Calculated properties

When BaScAu (100) (space group P4/nmm) (14.5 Å thick layer) is calculated with BEEF-vdW, the N(E) within ~0.2 eV of E_F is 1.514 states/eV per atom.
When BeAg2SnS4 (space group I-4) is calculated with r²SCAN, the conduction-band effective mass is 0.21 m_0.
We ran GGA-PBEsol on Ta5Au (100) (space group Cmmm) (3.4 Å thick layer) (remark: doubtful) and found that its N(E) within ~0.2 eV of E_F is 1.285 states/eV per atom.
When TmIn3 (space group Pm-3m) is calculated with GGA-PBEsol, the average volume per atom is 23.7 Å3/atom. In experiments on it, the volume is 22.10 Å³/atom (diffraction).